When a neutral N vacancy (next to 1 Hf, 3 Ti and 2 Zr) in HfZr2Ti3N6 (P1) (36-atom cell) is calculated with r2SCAN, the average nearest-neighbor outward relaxation at the defect site is 0.075 Å and the maximum host-atom displacement Δr_max is 0.159 Å.
We ran PBE on orthorhombic GaInN2(100) (Pmn21) (6.8 Å thick) and found that its computed band-gap energy is 0.87 eV. Experiment gives In0.5Ga0.5N (alloy, wurtzite, P63mc) a band gap of 1.75 eV (film, 295 K, optical absorption).